Calculated properties

HSE06 run on MgCd4S5 (I-4) finished: theoretical least direct gap = 2.54 eV, theoretical band gap with spin-orbit coupling = 2.51 eV, density = 4.23 g/cm³, energy above competing phases = 7 meV/atom
HSE06 run on orthorhombic V₃SrO₇ (Pmmn) finished: theoretical least direct gap = 3.80 eV
HSE06 run on monoclinic Zn₂CdTe₃ (Cc) finished: theoretical least direct gap = 1.94 eV, theoretical band gap with spin-orbit coupling = 1.64 eV
HSE06 run on monoclinic SnLi₂Se₃ (C2/m) finished: theoretical least direct gap = 1.62 eV, theoretical band gap with spin-orbit coupling = 1.40 eV
HSE06 run on tetragonal GaAg₂BS₄ (I4̄) finished: theoretical least direct gap = 2.93 eV, density = 4.67 g/cm³, energy above competing phases = 30 meV/atom
HSE06 run on rhombohedral As₂Te₂S (R3̄m) finished: theoretical least direct gap = 1.09 eV
r²SCAN run on CuCdAlTe3 (C2221) finished: theoretical least direct gap = 1.34 eV
HSE06 run on trigonal SnLaSbO₆ (P312) finished: theoretical least direct gap = 5.25 eV, theoretical band gap with spin-orbit coupling = 5.11 eV, density = 6.16 g/cm³, energy above competing phases = -14 meV/atom
HSE06 run on tetragonal SnHgNa₂S₄ (I4̄) finished: theoretical least direct gap = 2.63 eV, density = 3.77 g/cm³, energy above competing phases = 0 meV/atom
HSE06 run on tetragonal Mg₅SeS₄ (I4/mmm) finished: theoretical least direct gap = 3.67 eV, density = 3.01 g/cm³, energy above competing phases = 14 meV/atom
HSE06 run on CaReN3 (C2/c) finished: theoretical least direct gap = 2.95 eV
HSE06 run on monoclinic Cd₂P₃Cl (C2/c) finished: theoretical least direct gap = 2.36 eV, theoretical band gap with spin-orbit coupling = 1.92 eV, density = 4.27 g/cm³, energy above competing phases = 9 meV/atom [measured: band gap = 1.87 eV (powder)]